{"formula": "SnGaZn₂Ba", "sg": "I4mm, no. 107", "xc": "SevenNet-0 (machine-learned potential)", "remark": "doubtful: it relaxed to a cell whose proportions differ from the given one's by over 8%; without LO-TO splitting", "highest optical phonon frequency at Γ [cm^-1]": 136}
{"formula": "AlBAs₂", "sg": "R3m, no. 160", "case": "at 10 GPa", "xc": "HSE06", "calculated minimum direct band gap [eV]": 1.578}
{"formula": "CdY2SiO6", "sg": "R-3", "xc": "PBEsol", "arithmetic mean of the Voigt and Reuss shear moduli [GPa]": 49.71, "Young's modulus (Voigt–Reuss–Hill average) [GPa]": 133.7, "elastic constant C11 [GPa]": 284.7, "elastic constant C12 [GPa]": 145.0, "elastic constant C13 [GPa]": 61.72}
{"formula": "AlNi₂Mo", "sg": "P4/mmm, no. 123", "xc": "PBEsol", "electron-phonon resistivity at 300 K [μΩ·cm]": 18.9}
{"formula": "InZnAsS", "sg": "R3m, no. 160", "xc": "PBEsol", "bulk modulus K [GPa]": 61}
{"formula": "GaMgPO", "sg": "Pca2₁, no. 29", "xc": "MACE-MPA-0 (machine-learned potential)", "lowest q = 0 optical phonon frequency ν_opt (minus sign if imaginary) [cm^-1]": 76.01}
{"formula": "Ti4Zr4BiSb3", "sg": "Amm2", "xc": "PET-OMat-S (machine-learned potential)", "remark": "doubtful: the cell and its end members may not have kept one structure", "ΔE_mix vs. I4/mmm TiZrBi and I4/mmm TiZrSb [meV atom⁻¹]": 4.676}
{"formula": "TaHfScO₆", "sg": "P4₂nm, no. 102", "xc": "DD-r2SCANH", "calculated minimum direct band gap [eV]": 5.903}
{"formula": "r-BN", "sg": "R3m", "case": "+2% uniaxial strain along [11-20], other dimensions held", "xc": "DD-RSH-CAM", "calculated band gap E_g [eV]": 6.31, "experiment": "unstrained BN (3-layer polytype, R3m): optical gap = 5.95 eV (8 K, micro-photoluminescence)"}
{"formula": "GaMg₅", "sg": "R32, no. 155", "xc": "MS0", "near-Fermi-level density of states (DOS, window half-width ≈ 0.2 eV) [states/eV per atom]": 0.388}
{"formula": "Li₃Ba", "sg": "Pmmm, no. 47", "case": "on the lattice of BaMg3", "xc": "PBEsol", "remark": "doubtful", "near-Fermi-level density of states (DOS, window half-width ≈ 0.2 eV) [states/eV per atom]": 0.803, "average v_F [10⁵ m/s]": 3.686}
{"formula": "titanite-type CaGe₂O₅", "sg": "C2/c, no. 15", "case": "+2% biaxial strain in the (001) plane, other dimensions held", "xc": "PBEsol", "ε(0)": 13.0, "experiment": "unstrained CaGe2O5 (phase not stated): static permittivity = 10.9 (ceramic, at 10 GHz)"}
{"formula": "GaNaSi", "sg": "P6₃/mmc, no. 194", "xc": "PBEsol", "arithmetic mean of the Voigt and Reuss shear moduli [GPa]": 26.73, "Young's modulus (Voigt–Reuss–Hill average) [GPa]": 65.01, "elastic constant C11 [GPa]": 147.0, "elastic constant C12 [GPa]": 39.80, "elastic constant C13 [GPa]": 7.27}
{"formula": "Ta3NbNi4Ga4", "sg": "P-43m", "xc": "rSCAN", "remark": "doubtful: it includes the strain energy of another functional's geometry", "enthalpy of formation [eV atom⁻¹]": -0.40}
{"formula": "Hf₄CO", "sg": "P2/m, no. 10", "xc": "r2SCAN", "average volume per atom [A^3/atom]": 15.8}
{"formula": "CsPdBr3", "sg": "C2/m", "xc": "PET-OMat-S (machine-learned potential)", "arithmetic mean of the Voigt and Reuss shear moduli [GPa]": 2.51, "Young's modulus (Voigt–Reuss–Hill average) [GPa]": 6.66, "Poisson's ratio (Voigt–Reuss–Hill average)": 0.327, "longitudinal acoustic velocity (polycrystalline average) [km/s]": 1.578, "transverse wave speed c_T in a polycrystalline solid [km/s]": 0.800, "Debye temperature from elastic constants [K]": 77.69}
{"formula": "GaTi₂N", "sg": "R3m, no. 160", "case": "on the lattice of Ti2AlN", "xc": "PBEsol", "ρ_ph(300 K) in the ab plane [μΩ·cm]": 18.65, "phonon resistivity ρ_ph parallel to c at T = 300 K [μΩ·cm]": 40.04, "electron-phonon coupling parameter": 0.257, "mean free path of electrons at 300 K [nm]": 7.081}
{"formula": "ScRh3B2", "sg": "P6/mmm", "xc": "PET-OMAD-S (machine-learned potential)", "remark": "without LO-TO splitting", "highest optical phonon frequency at Γ [cm^-1]": 643}
{"formula": "NbTa₂Hf₃C₆", "sg": "P-3m1, no. 164", "xc": "PBEsol", "electron-phonon resistivity at 300 K [μΩ·cm]": 17.2}
{"formula": "In2AlBSb4", "sg": "P-42m", "xc": "PET-MAD-S 1.6 (machine-learned potential)", "bulk modulus K [GPa]": 55}
{"formula": "VBa₃Se₅", "sg": "I4/mcm, no. 140", "xc": "HSE06", "magnetic moment [μB per atom]": 0.11}
{"formula": "BiCuSrF", "sg": "P4/nmm, no. 129", "xc": "PBEsol", "enthalpy of formation [eV atom⁻¹]": -1.60}
{"formula": "ordered Mg₀.₂₅Zn₀.₇₅O", "sg": "I-42m, no. 121", "case": "-0.5% uniaxial strain along [100]", "xc": "HSE06", "calculated minimum direct band gap [eV]": 3.044, "experiment": "Mg0.25Zn0.75O (alloy, P63mc): band gap = 3.83 eV (film, optical absorption)"}
{"formula": "MgRbSb", "sg": "P4/nmm, no. 129", "case": "at 1.5 GPa", "xc": "PBEsol", "remark": "doubtful", "average electronic part of the relative permittivity": 7.642, "static refractive index n(0) averaged over directions": 2.764}
{"formula": "ordered ScSe₀.₅S₀.₅", "sg": "R3m, no. 160", "xc": "PET-OMAD-S (machine-learned potential)", "bulk modulus K [GPa]": 96}
{"formula": "Zn₃BeS₂Se₂", "sg": "Amm2, no. 38", "xc": "PET-OMAD-S (machine-learned potential)", "average volume per atom [A^3/atom]": 19.4}
{"formula": "Ta3Ge2Si4", "sg": "C222", "xc": "r2SCAN", "lattice parameter a [Å]": 4.837, "b-axis length [Å]": 8.403, "unit cell dimension c [Å]": 6.617, "mass density [g/cm³]": 9.883, "average nearest-neighbor distance [Å]": 2.569}
{"formula": "GaTaO4", "sg": "Cmmm", "xc": "PBEsol", "calculated minimum direct band gap [eV]": 1.952}
{"formula": "beta-WO₃", "sg": "Pbcn, no. 60", "case": "-0.5% uniaxial strain along [100]", "xc": "CHGNet 0.3.0 (machine-learned potential)", "E_strain [meV atom⁻¹]": 0.147, "uniaxial tensile stress (negative in compression) [GPa]": -1.079}
{"formula": "CdAg₂SiSe₄", "sg": "I-42m, no. 121", "xc": "LDA", "arithmetic mean of the Voigt and Reuss shear moduli [GPa]": 12.45, "Young's modulus (Voigt–Reuss–Hill average) [GPa]": 35.13, "elastic constant C11 [GPa]": 75.88, "elastic constant C12 [GPa]": 60.77, "elastic constant C13 [GPa]": 59.80}
{"formula": "In₂Zn₂LaBa", "sg": "P-3m1, no. 164", "xc": "AM05", "average volume per atom [A^3/atom]": 27.7}
{"formula": "Sn₄Cr", "sg": "Im-3m, no. 229", "xc": "PBEsol", "average volume per atom [A^3/atom]": 24.4}